First-principles data

| crystal | symmetry | case | theory | calculated smallest direct gap [eV] | observed |
|---|---|---|---|---|---|
| (11$\bar{2}$0)-oriented KO$_3$Cl phase II surface | R3m | film 5.7 angstroms in thickness | GGA-PBEsol | 5.656 | bulk KO3Cl (P21/m): band gap = 8.0 eV (reflection and photoemission yield spectra) |
| ZrSiC2 | P63mc | - | HSE06@PBE | 1.344 | - |
| (100)-oriented scandium sesquioxide surface | C2/m | film 11.3 angstroms in thickness | PW91 | 3.754 | bulk Sc2O3 (bixbyite, Ia-3): band gap = 6.3 eV |
| (010)-oriented beta-NaFeO2-type zinc germanium dinitride surface | - | film 13.0 angstroms in thickness | HSE06@PBE | 2.825 | bulk ZnGeN2 (orthorhombic, Pna21): band gap = 3.3 eV |
| ordered W$_{0.5}$Mo$_{0.5}$O$_3$ | Amm2 | - | PBE0@PBE | 3.085 | - |
| MgSnAs$_2$ | - | thin (11$\bar{2}$0)-oriented layer, roughly 9 angstroms thick, using the ordered phase's crystallographic axes | PBE+D3(BJ) | 0.560 | - |
| (10$\bar{1}$1)-oriented ilmenite-type sodium metaniobate surface | - | film 17.9 angstroms in thickness | HSE03 | 5.202 | bulk NaNbO3 (Pbcm): smallest direct gap = 4.45 eV (295 K, spectroscopic ellipsometry) |
| rutile (titanium(IV) oxide) | - | (100)-oriented surface, film 9.2 angstroms in thickness | HSEsol | 3.983 | bulk TiO2 (rutile, P42/mnm): smallest direct gap = 3.2 eV |